Simulation summary

In experiments on BaO2 (I4/mmm), the formation enthalpy is -628 kJ/mol. CaC2-type barium dioxide was studied in revPBE+D3, where its formation enthalpy equals -1.92 eV per atom.
Experimentally, AlN (P63mc) has a static permittivity of 8.8 (298 K). Within r²SCAN, AlN (aluminium nitride) is found to have a total (electronic + ionic) dielectric constant of 8.1.
In experiments on MnCO3 (R-3c), the ordered moment is 5 μB (calcite, for Mn). rhodochrosite (manganese(II) carbonate) (space group R-3c) was studied in B3LYP, where its spin moment per Mn atom equals 4.32 μB.
As measured, Mg(OH)2 (P-3m1) has a static permittivity of 8.9 (brucite). brucite magnesium dihydroxide was studied in BLYP, where its total (electronic + ionic) dielectric constant equals 6.2.
Within PBE0, tetragonal spinel lithium zinc niobate (space group P4<sub>3</sub>22) is found to have an ε<sub>∞</sub> of 3.89.
Cs3As (space group P63cm) (on the r2SCAN+rVV10 structure) was studied in HISS, where its theoretical minimum vertical gap between the valence and conduction bands equals 0.86 eV.
In experiments on USi3 (Pm-3m), a = 4.04 Å (Cu3Au type). USi<sub>3</sub> (uranium trisilicide) (space group Pm-3m) was studied in BLYP, where its a equals 4.128 Å.
Within GGA-PBE, Au<sub>2</sub>Ho (space group I4/mmm) is found to have a formation enthalpy of -0.89 eV per atom.
Rb2ZrF6 (space group P-3m1) was studied in RPBE (remark: the highest polar mode's), where its zone-center TO phonon frequency equals 454 cm⁻¹.
As measured, Al2Fe3Si3O12 (Ia-3d) has a formation enthalpy of -5249.8 kJ/mol (almandine, 298 K, calorimetry). Al<sub>2</sub>Fe<sub>3</sub>Si<sub>3</sub>O<sub>12</sub> garnet was studied in GGA-PBE, where its formation enthalpy equals -2.20 eV per atom.
Experiment gives LiCl (Fm-3m) a Debye temperature of 420 K. Within B3LYP, rock-salt lithium chloride is found to have a Debye temperature (Θ<sub>D</sub>) of 388 K.
Within rVV10, hafnium nickel stannide half-Heusler is found to have a B<sub>0</sub> of 124 GPa.
In the lab, HgCl (I4/mmm) shows a band gap of 3.5 eV. Within QSGW with the vertex, HgCl (dimercury dichloride) (space group I4/mmm) (geometry optimized at the r²SCAN+rVV10 level) is found to have a theoretical VBM–CBM gap of 4.05 eV.
Experimentally, BeSe (F-43m) has a band gap of 4.3 eV (adamantine, 300 K). Within vdW-DF2, zinc-blende beryllium selenide is found to have a theoretical VBM–CBM gap of 3.00 eV.
When WCaSr2O6 (P21/c) is measured, the optical gap is 3.6 eV (at room temperature, from the onset of optical absorption). WCaSr<sub>2</sub>O<sub>6</sub> (space group P2<sub>1</sub>/c) was studied in HSEsol, where its theoretical minimum vertical gap between the valence and conduction bands equals 4.75 eV.
monoclinic copper germanium sulphide was studied in r²SCAN0, where its G (polycrystalline average) equals 36.6 GPa, its Young's modulus of a randomly oriented polycrystal equals 95.2 GPa, its Poisson's ratio of a randomly oriented polycrystal equals 0.299, its second-order elastic constant C<sub>11</sub> equals 138 GPa, its second-order elastic constant C<sub>12</sub> equals 52.6 GPa and its second-order elastic constant C<sub>13</sub> equals 44.6 GPa.
Experimentally, ZnF2 (P42/mnm) has a C33 of 192.2 GPa, a C44 of 39.5 GPa and a C66 of 80.7 GPa. Within PBE0, rutile ZnF2 (space group P42/mnm) is found to have a second-order elastic constant C<sub>33</sub> of 201 GPa, a second-order elastic constant C<sub>44</sub> of 37.5 GPa and a second-order elastic constant C<sub>66</sub> of 81.9 GPa.
Experimentally, FeSe (P4/nmm) has a = 3.771, c = 5.521 Å (powder X-ray diffraction). beta-ferrous selenide (space group P4/nmm) was studied in BLYP (remark: it relaxed far from the starting structure), where its a equals 3.859 Å and its c lattice constant equals 12.250 Å.
Experimentally, Ni3MgC (Pm-3m) has a = 3.812 Å (cubic anti-perovskite). Ni<sub>3</sub>MgC (space group Pm-3m) was studied in revTPSS, where its a equals 3.776 Å.
CoGa2O4 (space group Imma) was studied in PBE+D3 (remark: D3 may have made this false), where its a equals 5.752 Å, its lattice parameter b equals 5.980 Å and its c lattice constant equals 8.454 Å.
As measured, CdSnAs2 (I-42d) has a transverse speed of sound of 2.06 km/s and a Debye temperature of 223 K (from elastic constants). chalcopyrite cadmium tin diarsenide was studied in optB88-vdW, where its v<sub>L</sub> equals 3.80 km s⁻¹, its transverse sound speed c<sub>T</sub> equals 2.01 km s⁻¹ and its Debye temperature (Θ<sub>D</sub>) equals 216 K.
Measurements on CsH (Fm-3m) find a band gap of 4.4 eV (at zero pressure). rock-salt CsH (space group Fm-3m) was studied in AM05, where its theoretical VBM–CBM gap equals 2.31 eV.
NbTbBa<sub>2</sub>O<sub>6</sub> (space group I4/m) was studied in r²SCAN+D3, where its ε<sub>∞</sub> equals 4.47.
Experimentally, PbB4O7 (Pmn21) has a formation enthalpy of -2858 kJ/mol, or -2.468 eV/atom (298 K). PbB4O7 (space group Pmn21) was studied in HSE, where its formation enthalpy equals -2.33 eV per atom.
Within HSEsol, Zn<sub>3</sub>P<sub>2</sub>S<sub>8</sub> (space group P-4n2) is found to have a formation enthalpy of -0.58 eV per atom.
In the lab, RhCeAs (Pnma) shows a bulk modulus of 70 GPa (250 K, synchrotron powder XRD in a diamond anvil cell to 2.5 GPa). RhCeAs (space group Pnma) was studied in PBE+D3, where its B<sub>0</sub> equals 115 GPa.
In the lab, Ag2NbS8P2 (Pnma) shows a volume of 20.92 Å³/atom (diffraction). Within optB88-vdW, Ag<sub>2</sub>NbS<sub>8</sub>P<sub>2</sub> (space group Pnma) is found to have a V/N of 21.5 Å³ per atom.
Experiment gives KBr (Fm-3m) a C44 of 5 GPa (NaCl type, single crystal). Within rVV10, rock-salt potassium bromide is found to have a second-order elastic constant C<sub>33</sub> of 44.5 GPa, a second-order elastic constant C<sub>44</sub> of 4.7 GPa and a second-order elastic constant C<sub>66</sub> of 4.7 GPa.
When Mg3(PO4)2 (P21/c) is measured, the formation enthalpy is -3745.1 kJ/mol (farringtonite, 298.15 K). Within B3LYP, farringtonite Mg3(PO4)2 (space group P21/c) is found to have a formation enthalpy of -2.88 eV per atom.
When SbSI (phase not stated) is measured, the formation enthalpy is -25.4 kcal/mol (vapour pressure measurement). paraelectric antimony sulfide iodide was studied in HSE06, corrected for spin-orbit coupling, where its formation enthalpy equals -0.32 eV per atom.
Within HSE06+D3, HoFeO3 (space group Pnma) is found to have a total (electronic + ionic) dielectric constant of 23.6.
As measured, Cu3BiS3 (P212121) has a = 6.716, b = 7.723, c = 10.395 Å (diffraction, on the paper's own axes). Within RPBE, wittichenite Cu<sub>3</sub>BiS<sub>3</sub> is found to have an a of 6.882 Å, a lattice parameter b of 8.379 Å and a c lattice constant of 10.415 Å.